PBEsol predicts that Y2BiO2 (I4/mmm) has a volume of 19.7 Å³ per atom.
r2SCAN gives SrPd2Ge2 (I4/mmm) a volume of 19.9 Å³ per atom.
As measured, unstrained Na2O (Fm-3m) has a volume of 14.25 Å³/atom (diffraction). PET-OMat-S (machine-learned potential) predicts that antifluorite sodium monoxide ((110) plane strained biaxially by +2.4%) has a volume of 15.0 Å³ per atom.
PBEsol predicts that CaMgW$_{2}$S$_{8}$ (I-4, no. 82) has a volume of 22.3 Å³ per atom.
MACE-MPA-0 (machine-learned potential) predicts that YZnNi$_{4}$ (Cmmm, no. 65) has a volume of 14.1 Å³ per atom.
PET-OMAD-S (machine-learned potential) gives Cs$_{2}$TlBiBr$_{6}$ (Fm-3m, no. 225) a volume of 40.9 Å³ per atom.
CHGNet 0.3.0 (machine-learned potential) gives ZrGeSiO6 (P2) a volume of 18.7 Å³ per atom.
LDA gives GeSiCSn (Pmn2$_{1}$, no. 31) (+1% [001] uniaxial strain) a volume of 17.6 Å³ per atom.
r²SCAN+rVV10 predicts that ReMoO6 (P4/mnc) (remark: doubtful: the cells may differ in a second way, such as a distortion that only some of them made, so their differences needn't come from the stated change) has a volume of 13.3 Å³ per atom.
PBE+D3(BJ) gives ordered Bi$_{2}$Se$_{0.5}$S$_{0.5}$ (P-3m1, no. 164) a volume of 29.3 Å³ per atom.
PET-OMat-S+D3(BJ) (machine-learned potential) gives cubic double perovskite Sr2CdWO6 (Fm-3m) a volume of 14.3 Å³ per atom.
In experiments on AgGaS2 (I-42d) at ambient pressure, the volume is 21.15 Å³/atom (diffraction). CHGNet 0.3.0 (machine-learned potential) gives chalcopyrite silver gallium disulfide (external pressure of 1 GPa) a volume of 21.7 Å³ per atom.
Experimentally, Hf (P63/mmc) has a volume of 22.38 Å³/atom (diffraction). LAK predicts that hafnium metal (Hf) (Fm-3m, no. 225) has a volume of 23.6 Å³ per atom.
Experimentally, GeTe (Fm-3m) has a volume of 27.16 Å³/atom (diffraction). LDA gives germanium(II) telluride (GeTe) (P6$_{3}$/mmc, no. 194) a volume of 26.0 Å³ per atom.
PBE+D3(BJ) gives NbSeS (P-6m2, no. 187) a volume of 19.9 Å³ per atom.
PBEsol gives InGa$_{3}$Al$_{2}$N$_{6}$ (Cm, no. 8) ((001) plane strained biaxially by -1%) a volume of 11.5 Å³ per atom.
PBE predicts that Ba3Ti2SnO9 (Amm2) (+2.4% uniaxial strain along [001]) has a volume of 13.8 Å³ per atom.
PBE gives titanium orthosilicate (TiSiO$_{4}$) (P-6m2, no. 187) (-0.5% [11-20] uniaxial strain) a volume of 20.9 Å³ per atom.
EAM (force field) gives CoAg$_{2}$Cu (Pmm2, no. 25) (external pressure of 3 GPa) a volume of 14.3 Å³ per atom.
LDA predicts that InSb$_{3}$S$_{6}$ (R3m, no. 160) has a volume of 22.4 Å³ per atom.
PBE predicts that HfZr2NbO8 (P-4m2) (-0.75% biaxial strain in the (001) plane) has a volume of 11.1 Å³ per atom.
BLYP predicts that Pd$_{5}$CoGeSi$_{2}$ (Amm2, no. 38) has a volume of 15.3 Å³ per atom.
PET-MAD-S 1.6 (machine-learned potential) gives Be3Hg2ZnTe6 (P3m1) a volume of 27.7 Å³ per atom.
PET-OMat-S (machine-learned potential) gives TiWNbC2 (R3m) a volume of 12.3 Å³ per atom.